Simulation summary

wurtzite AlAs in P63mc was studied in PBE, where its average volume per atom equals 23.5 Å³/atom. Experimentally, AlAs (F-43m) has a volume of 22.67 Å³/atom (diffraction).

Within PBE+D3(BJ), WSeTe in P-6m2 (+1.5% biaxial strain in the (0001) plane) (remark: doubtful) is found to have a static dielectric constant κ of 16.1.

Within PBE, W5MoN6 in Pmm2 is found to have a lattice constant a of 2.866 angstrom, a unit-cell edge length b of 8.723 angstrom, a c of 4.983 angstrom, a mass per unit volume of 14.65 g/cm^3, an average nearest-neighbour interatomic distance of 2.171 angstrom and a minimum first-shell distance around Mo of 2.227 angstrom.

Within WC, hexagonal MnTe in P63/mmc (at a pressure of 16 GPa) (remark: doubtful: a missing or small moment may come from starting with too little spin, or none) is found to have a DOS at E_F of 0.745 states/eV per atom and an average Fermi velocity of 3.783 10⁵ m/s.

Within r2SCAN+D3(BJ), cubic Ba2AlTaO6 in Fm-3m (starting from the Fm-3m structure) is found to have a G_H of 109.4 GPa, a VRH-averaged elastic modulus E of 273.4 GPa, an elastic stiffness coefficient c11 of 280.1 GPa, an elastic stiffness coefficient c12 of 133.3 GPa and an elastic stiffness coefficient c44 of 142.8 GPa.

CdFeSeTe in Pmmm (on the lattice of CdFeSTe) was studied in PBEsol, where its average nearest-neighbour interatomic distance equals 2.693 angstrom and its mean bond length between the Se site and its 6 nearest neighbours equals 2.736 angstrom.

Within PBE, Mo2Mn2Ni4P3 in Pmmn is found to have a formation energy per atom of -0.45 eV/atom.

orthorhombic WMo3S8 in Imm2 (-0.5% equibiaxial strain in (010)) was studied in vdW-DF-C09, where its calculated lowest direct bandgap equals 1.523 eV.

Within PET-MAD-S 1.6+D3(BJ) (machine-learned potential), GaAl3O6 in Cm (+2% uniaxial strain along [100]) is found to have an average volume per atom of 9.7 Å³/atom.

Within rev-vdW-DF2, PtBrCl in Cc (+0.5% biaxial strain in the (010) plane) is found to have a conduction-band effective mass of 0.59 m_e.

orthorhombic Ag5CuSn2 in Pmm2 was studied in PBE (remark: doubtful: it includes the strain energy of another functional's geometry), where its formation energy per atom equals 0.05 eV/atom.

Within PBEsol, orthorhombic perovskite SrHfO3 in Pnma is found to have an average volume per atom of 13.5 Å³/atom.

orthorhombic Sr2ZrHfO6 in Amm2 (at a pressure of 4 GPa) was studied in PBEsol (remark: doubtful), where its hole effective mass m_h* harmonically averaged over directions equals 1.271 m_e.

Within PBE+D3(BJ), trigonal Zn2PI in P3m1 is found to have a lowest q = 0 optical phonon frequency ν_opt (minus sign if imaginary) of 43.29 cm⁻¹.

tetragonal Ba2ZrSnO6 in P4/mmm (+3.6% equibiaxial strain in (110)) was studied in rigid-ion Morse (force field), where its average volume per atom equals 15.2 Å³/atom.

Within GFN1-xTB (tight binding), wurtzite GeC in P63mc (hexagonal wurtzite as starting point) is found to have an average volume per atom of 12.4 Å³/atom.

Within PBE, a sheet of SnGeO2 (+2.4% uniaxial strain along the shortest lattice vector, other dimensions fixed) (remark: doubtful) is found to have a minimum first-shell distance around Ge of 1.939 angstrom.

CsPbBr3 in Amm2 was studied in PBEsol, where its conduction-band effective mass equals 0.22 m_e.

tetragonal GeSc2Se2Te2 in I-4m2 (+2% equibiaxial strain in (001)) was studied in PET-OMat-S (machine-learned potential), where its average volume per atom equals 27.4 Å³/atom.

Within r2SCAN, PbCdTe2 in R-3m (-1.2% uniaxial strain along [0001]) is found to have an energy difference ΔE with respect to the unstrained lattice of 0.641 meV/atom and a uniaxial stress (tension positive) of -0.541 GPa.

Within PBEsol, trigonal CdHgSe2 in P3m1 (-1.5% equibiaxial strain in (11-20)) is found to have a strain perpendicular to the (11-20) plane of 1.803 %.

monoclinic In3Ga3As5Sb in Cm (under uniaxial strain of +0.75% in the [010] direction) was studied in PET-MAD-S 1.6 (machine-learned potential), where its energy difference ΔE with respect to the unstrained lattice equals 0.331 meV/atom and its uniaxial stress (tension positive) equals 0.558 GPa.

HfZr2TaSe8 in C2/m (+1.2% shear strain between [001] and [010]) was studied in PBE+D3(BJ), where its calculated electronic band gap equals 0.00 eV.

HfWO4 in P4/mmm (-1.5% uniaxial strain along [001]) was studied in PBE, where its N(E) within ~0.2 eV of E_F equals 0.614 states/eV per atom.

Within PBE, cubic KLaHfPbO6 in F-43m (remark: doubtful) is found to have a hole effective mass m_h* harmonically averaged over directions of 1.417 m_e.

Within r2SCAN, Y2O3 in P21/m (-0.75% biaxial strain in the (010) plane) is found to have an average volume per atom of 13.6 Å³/atom. When unstrained Y2O3 (Ia-3) is measured, the volume is 14.91 Å³/atom (diffraction).

Within PBEsol, orthorhombic Sr4ZrTi3O12 in Pmmm is found to have a lattice constant a of 3.976 angstrom, a unit-cell edge length b of 5.585 angstrom, a c of 11.18 angstrom, a mass per unit volume of 5.201 g/cm^3, an average nearest-neighbour interatomic distance of 2.103 angstrom and a minimum first-shell distance around Ti of 1.924 angstrom.

Within PBE+D3(BJ), trigonal ZrHf2S4Se2 in P3m1 is found to have a hole effective mass m_h* harmonically averaged over directions of 0.305 m_e.

A sheet of PbSe was studied in rVV10, where its ionization potential (IP) equals 4.64 eV.

Within PBE, monoclinic Si5C4Ge in Cm (under +2.25% shear between [100] and [010]) is found to have an average nearest-neighbour interatomic distance of 1.854 angstrom, a minimum first-shell distance around C of 1.591 angstrom and a largest C–ligand distance in the first coordination shell of 2.021 angstrom.

orthorhombic AlBAs2 in Cmm2 was studied in vdW-DF (remark: doubtful: it relaxed to a cell whose proportions differ from the given one's by over 8%), where its formation energy per atom equals 0.26 eV/atom.

monoclinic HfWO5 in Pm was studied in RPBE, where its calculated lowest direct bandgap equals 1.012 eV.